MgZnO2 (110) surface in P4/mmm, 17.0 Å film by HSE06 → valence band maximum below the vacuum level 5.49 eV
low cristobalite (silica), (001) facet, 12.4 Å film by r²SCAN+D4 → valence band maximum below the vacuum level 8.47 eV [observed: SiO2 (amorphous): ionisation energy 9.4 eV]
orthorhombic germanium selenide, 2D sheet, 3 layers by rev-vdW-DF2 → valence band maximum below the vacuum level 4.71 eV [observed: GeSe (orthorhombic layered, Pnma): ionisation energy 5.48 eV (XPS)]
gallium(II) sulfide, 2D sheet by PBEsol → valence band maximum below the vacuum level 6.28 eV
SnHfS3 (010) surface in Pnma, 7.4 Å film by HSE06 → valence band maximum below the vacuum level 6.35 eV
galena (PbS) in Fm-3m, (001) surface, 8.9 Å film by PBEsol → valence band maximum below the vacuum level 4.44 eV [observed: PbS (Fm-3m): ionisation energy 5 eV (photoemission threshold)]
Pt3SSe5, N_{S} in a sheet, 1 in 4 by HSEsol (remark: doubtful) → valence band maximum below the vacuum level 6.39 eV
niobium pentoxide (010) surface in Pmmn, 19.3 Å film by BLYP → valence band maximum below the vacuum level 5.64 eV [observed: Nb2O5 (phase not stated): ionisation energy 7.79 eV]